First-principles data

crystal  symmetry  method  formation energy [eV atom⁻¹]  experiment
Zr7Sn16TcO47F  Cm  r2SCAN  -2.30  -
orthorhombic Ga3Sc6Au2AgO15  Cmc21, orthorhombic  r2SCAN  -2.74  -
monoclinic Nb4Tl2O11  C2/c, monoclinic  r²SCAN+rVV10  -2.61  -
tetragonal Sc16CsN16  P-42m, tetragonal  r2SCAN  -2.02  -
chalcopyrite AIS  I-42d, tetragonal  r²SCAN+rVV10  -0.55  -
cubic dysprosium pyrogermanate  Fd-3m, cubic  r2SCAN  -2.87  -
rhombohedral Ir3Os12La4As49  R-3, rhombohedral  PBEsol  -0.41  -
trigonal PtCo  P-3m1, trigonal  r2SCAN  -0.06  PtCo (P4/mmm): formation enthalpy -25 kJ/mol (thermochemical compilation)
rhombohedral ScSbSe3  R3m, rhombohedral  r²SCAN+rVV10  -1.09  -
orthorhombic rhodium(III) phosphate  Pnma, orthorhombic  r2SCAN  -1.71  -
tetragonal ordered TiRu2Sn0.5Ge0.5  P4/mmm, tetragonal  r2SCAN  -0.69  -
triclinic LiMg7IO32S7  P1, triclinic  r²SCAN0  -1.95  -
hexagonal Pt3K2Sb3  P63/mcm, hexagonal  r²SCAN+rVV10  -0.21  -
trigonal SrLi2S2  P-3m1, trigonal  r²SCAN+rVV10  -1.88  -
tetragonal AlMn2La2Na2O10  I4/mmm, tetragonal  r2SCAN  -2.66  -
orthorhombic La3AsN  Pnma, orthorhombic  r2SCAN  -1.30  -
hexagonal Li2NaSF  P63/mmc, hexagonal  r²SCAN+rVV10  -2.08  -
trigonal Al2Ga7Ir2Co6  P-3m1, trigonal  PBEsol  -0.42  -
trigonal Al3YC3  P-31m, trigonal  r2SCAN  -0.28  -
Ga3SeS2  Cmcm  HSE06  -0.74  -
Mg5Pt6Tl  P4/nmm  r2SCAN  -0.76  -
Fe3Ni4Al  I4/mmm  r2SCAN  -0.20  -
rhombohedral Sc4CsB6O2  R-3m, rhombohedral  r²SCAN+rVV10  -1.47  -
orthorhombic aluminum antimonide  Pbam, orthorhombic  r²SCAN+rVV10  -0.19  AlSb (F-43m): formation enthalpy -50.2 kJ/mol, or -0.26 eV/atom